First-principles data

HfRh3 (#221)
functional: revPBE
cell length a: 3.965 Å
measured: a = 3.916 Å (Cu3Au type)

ZrSnS3 (#62)
functional: LAK
cell length a: 9.571 Å
b: 3.801 Å
unit-cell edge length c: 14.415 Å
measured: a = 9.188, b = 3.717, c = 13.839 Å (diffraction, on the paper's own axes)

otavite (CdCO3) (R-3c)
functional: HSE06
cell length a: 4.940 Å
unit-cell edge length c: 16.501 Å
measured: a = 4.92, c = 16.296 Å (X-ray powder diffraction)

Mg2Cu (Fddd)
functional: optB86b-vdW
cell length a: 5.245 Å
b: 8.985 Å
unit-cell edge length c: 18.231 Å
measured: a = 5.29, c = 18.33 Å (on the paper's own axes)

SnNb2O6 (C2/c)
functional: vdW-DF-cx
cell length a: 17.102 Å
b: 4.886 Å
unit-cell edge length c: 5.556 Å
lattice parameter β: 90.94 °
measured: SnNb2O6 (C2/c): a = 17.12 Å (film, 20 nm, X-ray diffraction, on the paper's own axes)

L10 FePt
functional: LDA
cell length a: 2.678 Å
unit-cell edge length c: 3.598 Å
measured: a = 2.724, c = 3.72 Å (X-ray diffraction)

LaIr3 (#166)
functional: HSE06
cell length a: 5.361 Å
unit-cell edge length c: 26.474 Å
measured: a = 5.32, c = 26.34 Å (rhombohedral PuNi3 type, hexagonal setting, diffraction)

alpha-CdSO4 (Pmn21)
functional: LDA
cell length a: 6.465 Å
b: 4.622 Å
unit-cell edge length c: 4.658 Å
measured: a = 6.558, b = 4.698, c = 4.719 Å (diffraction, on the paper's own axes)